Simulation summary

Calculations on BiAlCd₂O₆ (R3) (with the lattice vectors of Cd₂GaBiO₆) with GW (G0W0 from r2SCAN) yield a calculated electronic band gap of 1.58 eV.

With r2SCAN, we obtain for SnGe₃O₈ (C2/m) (+2% uniaxial deformation along [100], cell otherwise fixed) an avg. NN distance r_NN of 1.908 angstrom, a shortest Ge–neighbor distance in the first coordination shell of 1.882 angstrom and a maximum first-shell bond length around germanium of 1.980 angstrom.

Calculations on Al₅Ni₂IrCo₂ (Amm2) with PBEsol yield a crystallographic density D_x of 7.801 g cm⁻³, an avg. NN distance r_NN of 2.464 angstrom, an a of 2.862 angstrom, a cell parameter along the b axis of 4.094 angstrom, a c-axis length of 20.43 angstrom and an average distance from the Ir site to its 14 nearest neighbors of 2.687 angstrom.

Calculations on Al₈N₄AsP₃ (Cm) (+2.25% uniaxial deformation along [010], cell otherwise fixed) with HSE06 yield a calculated electronic band gap of 0.82 eV.

Calculations on AuAgMo₁₆ (C2/m) (+1.6% uniaxial deformation along [100]) with HSE06 yield an electronic density of states near the Fermi level (within about 0.4 eV) of 0.662 states/eV per atom.

Calculations on ZrMgO₃ (R3̄c) with HSE06 yield a crystallographic density D_x of 4.536 g cm⁻³, an avg. NN distance r_NN of 1.978 angstrom, an a of 5.389 angstrom, a c-axis length of 14.28 angstrom and an average distance from the Mg site to its 3 nearest neighbors of 1.949 angstrom.

Calculations on Cu₂CoMgB (P4/mmm) with r2SCAN yield an E_form of 0.07 eV per atom.

With PBEsol, we obtain for Nb₃Ge₂ (P4/mbm) an E_form of -0.50 eV per atom.

Experiment gives unstrained BN (F-43m) a volume of 5.91 Å³/atom (diffraction). Calculations on c-BN (biaxially strained by -1% in the (111) plane) with LDA yield an atomic volume of 5.7 Å³ per atom.

With optB88-vdW, we obtain for BiCu₂In₂Sb (P4̄m2) (P = 1 GPa) (remark: doubtful: the k-mesh, or the interpolation on it, may be too coarse) an electronic density of states near the Fermi level (within about 0.2 eV) of 0.518 states/eV per atom.

With rVV10, we obtain for CSe2 (R-3c) (at 1 GPa) an atomic volume of 26.0 Å³ per atom.

With LDA, we obtain for ZrPbO₃ (P4mm) (with the lattice vectors of PbSnO₃) a calculated electronic band gap of 2.17 eV.

With r2SCAN, we obtain for PtTiSi₂ (Pmmm) (-3% uniaxial deformation along [010]) an electronic density of states near the Fermi level (within about 0.2 eV) of 0.517 states/eV per atom, a ⟨v_F⟩ of 5.201 10⁵ m/s, an E(ε) − E(0) of 1.977 meV per atom and a uniaxial stress (tension positive) of -1.674 GPa.

With MS-B86bl, we obtain for BiAu₃S₄ (C2/m) (remark: doubtful: it includes the strain energy of another functional's geometry) an E_form of 0.09 eV per atom.

Calculations on ReMo₃S₆Te₂ (Imm2) (biaxially strained by +1.5% in the (010) plane) with r2SCAN+D3(BJ) yield a maximum first-shell bond length around rhenium of 2.409 angstrom and an out-of-plane strain normal to (010) of -0.898 %.

With LDA, we obtain for TaTi₄C₅ (I4/m) (P = 10 GPa) an electronic density of states near the Fermi level (within about 0.2 eV) of 0.220 states/eV per atom.